Calculated properties

Calculations on CaC₂N₂Se₂ (C2/c) with BLYP (remark: doubtful: it includes the strain energy of another functional's geometry) yield a formation energy of -0.42 eV/atom.

Calculations on CaAu5Zn (I-4m2) with PET-OMat-S (machine-learned potential) yield a formation energy of -0.44 eV/atom.

With r2SCAN+SOC, we obtain for HfTaCN (R3m) a formation energy of -1.26 eV/atom.

With DFT-HSE06, we obtain for ordered Ti₃W₀.₅Mo₀.₅C₂ (R3m) a formation energy of -0.60 eV/atom.

With PET-OMat-S (machine-learned potential), we obtain for ZnPt₄MgSb (P4/mmm) a formation energy of -0.52 eV/atom.

With DFT-PBEsol, we obtain for Ta2Pd (Fmmm) a formation energy of -0.25 eV/atom.

Calculations on TaVC (P2₁/m) with DFT-HSE06 yield a formation energy of -0.64 eV/atom.

With DFT (LDA), we obtain for Nb₂S₅ (C2/m) (remark: doubtful: it includes the strain energy of another functional's geometry) a formation energy of -0.74 eV/atom.

Calculations on ordered Bi₂Te₂Se₀.₅S₀.₅ (P2/m) with HSE06+D3(BJ) yield a formation energy of -0.34 eV/atom.

With PET-OMat-S (machine-learned potential), we obtain for RhTaZr₂ (P4/mmm) a formation energy of -0.37 eV/atom.

Calculations on GaAgZn₂ (P4/mmm) with SCAN+rVV10 yield a formation energy of 0.05 eV/atom.

Calculations on SnCu₂BeSeS₃ (P1) with DFT-HSE06 yield a formation energy of -0.61 eV/atom.

Calculations on SiTe (Cmc2₁) with rev-vdW-DF2 yield a formation energy of 0.03 eV/atom.

Calculations on Ta₂ZrC₂ (Immm) with DFT-r2SCAN yield a formation energy of -0.82 eV/atom.

Calculations on ordered Sn₀.₈Ge₀.₂Se (I4) with DFT-HSE06 yield a formation energy of -0.34 eV/atom.

With PET-OMAD-S (machine-learned potential), we obtain for IrKRbCsBr₆ (F-43m) a formation energy of -1.26 eV/atom.

With DFT-HSE06, we obtain for Cu₂BeGeSe₄ (I-42m) a formation energy of -0.48 eV/atom.

Calculations on hexagonal InSc₃ with DFT-r2SCAN yield a formation energy of -0.36 eV/atom.

Calculations on Ag₃Ba₂P (Pmm2) with MS0 (remark: doubtful: it includes the strain energy of another functional's geometry) yield a formation energy of -0.50 eV/atom.

With DFT (LDA), we obtain for GeS2 (Fdd2) (remark: doubtful: it includes the strain energy of another functional's geometry) a formation energy of -0.37 eV/atom. Experiment gives GeS2 (P21/c) a formation enthalpy of -125 kJ/mol, or -0.431 eV per atom (at 298 K, by fluorine bomb calorimetry).

With DFT-HSE06, we obtain for FrScTe2 (P63/mmc) a formation energy of -1.39 eV/atom.

Calculations on BaSrBiTaO6 (Cm) with DFT (LDA) (remark: doubtful: it includes the strain energy of another functional's geometry) yield a formation energy of -2.86 eV/atom.

Calculations on PtPd₂Ta (P4/mmm) with DFT-r2SCAN yield a formation energy of -0.42 eV/atom.

Calculations on NbSn₂ScO₆ (Amm2) with DFT-PBEsol yield a formation energy of -2.37 eV/atom.

Calculations on ordered LiNaSe₀.₅Te₀.₅ (P4mm) with PBEsol+SOC yield a formation energy of -0.87 eV/atom.

Calculations on Hf2GaSb3 (P-4m2) with DFT-r2SCAN yield a formation energy of -0.51 eV/atom.

With DFT-PBEsol, we obtain for BaLiSb (P6₃/mmc) a formation energy of -0.97 eV/atom.

Calculations on ordered Na₀.₅Li₀.₅KS (C2) with PBEsol+D3(BJ) (remark: doubtful: it includes the strain energy of another functional's geometry) yield a formation energy of -1.11 eV/atom.

With DFT-r2SCAN, we obtain for SbTeSe4 (P2/m) a formation energy of -0.04 eV/atom.

Calculations on Zn5S2Se3 (R3m) with PET-OMat-S+D3(BJ) (machine-learned potential) yield a formation energy of -0.73 eV/atom.

With RPA@r2SCAN, we obtain for AgPtSc₂ (P4/mmm) a formation energy of -0.77 eV/atom.

Calculations on ordered Cd₀.₅Zn₀.₅Se₀.₅Te₀.₅ (R3m) with DFT-r2SCAN (remark: doubtful: it includes the strain energy of another functional's geometry) yield a formation energy of -0.67 eV/atom.